Computed values

| Crystal | Space group | Case | Theory | Result | observed |
|---|---|---|---|---|---|
| nickel monoaluminide (NiAl) | R-3m, rhombohedral | - | PBEsol | bulk elastic modulus 138 GPa | NiAl (Pm-3m): bulk modulus 158 GPa |
| In2PAs | P-4m2, tetragonal | - | GFN1-xTB (tight binding) | volume per atom 27.2 A^3/atom | - |
| Al2PAs | P3m1, trigonal | (11-20) plane strained biaxially by +1.2% | GFN1-xTB (tight binding) | volume per atom 21.8 A^3/atom | - |
| GeSiC2 | P-4m2, tetragonal | (100) plane strained biaxially by -2% | PBEsol | volume per atom 10.7 A^3/atom | - |
| AlB2-type yttrium diboride | - | - | PBEsol | volume per atom 11.8 A^3/atom | volume 12.12 Å³/atom (diffraction) |
| CsRb3F4 | Pm-3m | - | PBEsol | static dielectric constant 8.2 | - |
| body-centered cubic strontium | - | - | PBEsol | volume per atom 51.0 A^3/atom | Sr (Fm-3m): volume 56.32 Å³/atom (diffraction) |
| wurtzite magnesium telluride | P63mc, hexagonal | - | LDA | elastic stiffness coefficient c33 60.51 GPa; elastic stiffness coefficient c44 10.17 GPa; Poisson's ratio (Voigt–Reuss–Hill average) 0.364; longitudinal acoustic velocity (polycrystalline average) 3.737 km s⁻¹; polycrystalline shear wave velocity 1.729 km s⁻¹; Debye temperature (elastic) 182.1 K | - |